trilithium vanadate (C2/m) / GW (G₀W₀@r2SCAN) / calculated band gap 2.39 eV [expt.: Li3VO4 (Pmn21): optical gap = 3.87 eV (single crystal, UV-visible transmission edge)]
Ag2HgS4Si (Pmn21) / GW (G₀W₀@PBEsol) / calculated band gap 1.35 eV
Sn3HfSSe7 (Cm), +0.5% uniaxial strain along [010] / GW (G₀W₀@r2SCAN) / calculated band gap 0.62 eV
C10H4O2Se4 (P-1) / DD-r2SCANH / calculated band gap 2.42 eV